First-principles data

Compound & Symmetry & System & Theory & Remark & Result & experiment \\
\hline
cesium hexafluoroplatinate(IV) (Cs$_2$PtF$_6$) & Fm$\bar{3}$m & - & r2SCAN & - & a 9.011 Å; density 5.219 g/cm3; average distance from each atom to its closest neighbor 2.233 Å; shortest interatomic contact 1.957 Å & a = 9.055 Å (X-ray powder diffraction) \\
FePd$_2$Ni$_5$ & Pbam & neutral iron vacancy, 32-atom cell, from the pure elements & r2SCAN & - & defect formation energy 1.81 eV & - \\
BaSbAs(010) slab & P2$_1$/m & 10.7 Å film & HISS & - & calculated energy gap 0.00 eV & - \\
ordered Cs$_{0.5}$K$_{0.5}$InO & P1 & - & RS-DDH & - & calculated energy gap 1.55 eV & - \\
W$_2$Rh$_3$Zn & P4/mmm & - & PBEsol & - & elastic modulus C$_{33}$ 356.2 GPa; elastic modulus C$_{44}$ 168.6 GPa; Poisson's ratio from the Hill-averaged bulk and shear moduli 0.282; polycrystalline longitudinal sound velocity 5.535 km s⁻¹; shear sound speed (polycrystalline) 3.050 km s⁻¹; θ$_D$ from elastic constants 419.4 K & - \\
CuMnBiSe$_3$(100) slab & P2$_1$/m & 15.1 Å film & LDA & not the ground state & net spin moment 0.83 μ_B/atom & - \\
LiCaAlN$_2$ & P2$_1$/c & calcium-site bismuth, 1 in 8 & optPBE-vdW & - & net spin magnetization integrated over the cell 0.997 Bohr magnetons; largest local spin magnetic moment μ$_{spin}$ 0.214 Bohr magnetons & - \\
Hf3TaNb3C7 & Cm & neutral Hf vacancy (site 3 of 3), 42-atom cell & rev-vdW-DF2 & - & average DOS within approximately ±0.4 eV of the Fermi level 0.262 states/eV per atom & - \\
Sc3AsTe3 & P21/m & (010) surface, 7.9 Å film & r2SCAN & - & surface formation energy 0.72 J/m^2 & - \\
ordered Sn$_{0.25}$Ge$_{0.75}$O$_2$ & P2/m & neutral oxygen vacancy (site 4 of 4), 48-atom cell, from the pure elements & PBEsol & - & defect formation energy 4.63 eV & - \\
SrVCoP$_2$ & I$\bar{4}$m2 & - & PBEsol & - & shear sound speed (polycrystalline) 2.581 km s⁻¹; θ$_D$ from elastic constants 335.1 K & - \\
Co3Pd3HfGe4 & Pm & - & PET-OMat-S (machine-learned potential) & - & B$_0$ 154 GPa & - \\
Ag3Al4 & R-3m & (11-20) surface, 7.4 Å film & LDA & doubtful & average DOS within approximately ±0.2 eV of the Fermi level 0.453 states/eV per atom & - \\
Hg$_3$STe$_2$ & Cmc2$_1$ & - & HSE03 & - & calculated energy gap 0.00 eV & - \\
TiNb2Al2 & P4/mbm & - & AM05 & - & average DOS within approximately ±0.4 eV of the Fermi level 0.780 states/eV per atom & - \\
Ti$_6$RuCu$_5$(010) slab & Cmm2 & 13.1 Å film & r2SCAN & - & average distance from each atom to its closest neighbor 2.509 Å; vertical distance between the film's topmost and bottommost nuclei 11.00 Å; shortest interatomic contact 2.336 Å & - \\
ordered Hf$_{0.8}$Zr$_{0.2}$S$_{1.6}$Te$_{0.4}$ & - & sulfur-site chlorine (site 2 of 4) in a sheet, 1 in 24 & PET-MAD-S 1.6 (machine-learned potential) & - & substitution energy E$_{sub}$ -0.64 eV & - \\
LaScNi$_4$ & F$\bar{4}$3m & - & HSE06 & - & average DOS within approximately ±0.4 eV of the Fermi level 0.373 states/eV per atom & - \\
Hf$_3$Pd$_2$CuZn$_3$ & P$\bar{6}$2m & - & PET-OMat-S (machine-learned potential) & - & B$_0$ 123 GPa & - \\
Cs$_2$SrMnBr$_6$ & P$\bar{3}$m1 & neutral manganese self-interstitial, 30-atom cell, from the pure elements & r2SCAN & - & defect formation energy 2.65 eV & - \\
ordered Ba$_{0.5}$Sr$_{0.5}$Zn & R3m & neutral zinc vacancy (site 2 of 2), 28-atom cell & r2SCAN & - & average outward relaxation of the first-neighbor shell around the defect 0.161 Å; largest displacement magnitude among host-lattice atoms 0.163 Å & - \\
Zr$_2$Sn$_3$S$_5$Se$_5$ & P3m1 & sulfur-site chlorine (site 3 of 5), 1 in 15 & PET-OMat-S (machine-learned potential) & doubtful: it includes the strain energy of another functional's geometry & substitution energy E$_{sub}$ -0.57 eV & - \\
Mg2ZrRh & F-43m & neutral Rh vacancy, 32-atom cell & SCAN & - & average DOS within approximately ±0.4 eV of the Fermi level 0.748 states/eV per atom & - \\
CaY$_8$ & I4/mmm & neutral carbon in an interstitial position, 27-atom cell, Y-rich & HSE06 & doubtful: it includes the strain energy of another functional's geometry & defect formation energy -1.07 eV & - \\